Computed values

crystal, space group, theory, result, lab value
orthorhombic Ba3Er2P4S16, "Pbcn, No. 60", RPBE, cell parameter a 19.952 angstrom; lattice constant b 10.638 angstrom; unit-cell edge length c 12.999 angstrom, "a = 19.078, b = 10.241, c = 12.568 Å (293 K, diffraction, on the paper's own axes)"
orthorhombic Cu3SbSe3, "Pnma, No. 62", r2SCANh, cell parameter a 8.016 angstrom; lattice constant b 10.597 angstrom; unit-cell edge length c 6.857 angstrom, "a = 7.981, b = 10.604, c = 6.834 Å (powder, X-ray diffraction, on the paper's own axes)"
bcc Nb, -, HSEsol, cell parameter a 3.272 angstrom, "a = 3.3 Å (bcc, 293 K)"
rutile IrO2, -, r2SCAN+rVV10, cell parameter a 4.472 angstrom; unit-cell edge length c 3.160 angstrom, "a = 4.49, c = 3.14 Å (rutile)"